Computed values

| formula | space group | system | method | remark | calculated smallest direct gap [eV] | experiment |
|---|---|---|---|---|---|---|
| AlB₇N₈ | Pmm2 | at p = 3 GPa | HSE06@PBE | - | 3.826 | - |
| lutetium orthotantalate | Cmmm | - | DFT-HSE06 | - | 4.245 | - |
| AsCd₂I | R3m | - | HSE06+D3(BJ) | - | 0.536 | - |
| CaO₆SrTi₂ | Cmmm | +1% (001) biaxial strain | GLLB-SC | - | 4.155 | - |
| Li2TaNbO6 | R-3 | +1% uniaxial strain along [11-20] | revPBE | - | 2.967 | - |
| I₆LiNa₂Sb | P4/m | in the LiAg₂SbI₆ lattice | PBE+D3(BJ) | doubtful: the gap is so narrow that the bands may be crossed or inverted | 0.077 | - |
| MgO₂Zn | P3m1 | +1.5% (0001) biaxial strain | HSE06@PBE | - | 3.567 | MgO2Zn (alloy, P63mc): band gap = 4.5 eV (film) |
| Ba₂OS | P4/mmm | - | HSE06@PBE | - | 3.033 | - |
| LaNbO4 | I41/a | at 9 GPa | r2SCANh | - | 5.619 | LaNbO4 (C2/c): optical gap = 4.35 eV (from a fit that allows for excitons, at an unstated temperature, by diffuse reflectance, on a powder) |
| SSe₃Sn₄ | Pm | - | DFT-PBE | - | 0.741 | SSe3Sn4 (alloy, Pnma): band gap = 0.94 eV (300 K) |
| ClI₂PbTl | P4/mmm | at p = 4.5 GPa | PW91 | - | 0.449 | - |
| zinc-blende aluminum monophosphide | F-43m | sheared by +2.25% between the [110] and [001] axes | DFT-r2SCAN | - | 3.769 | unstrained AlP (zincblende, F-43m): smallest direct gap = 3.62 eV (298 K) |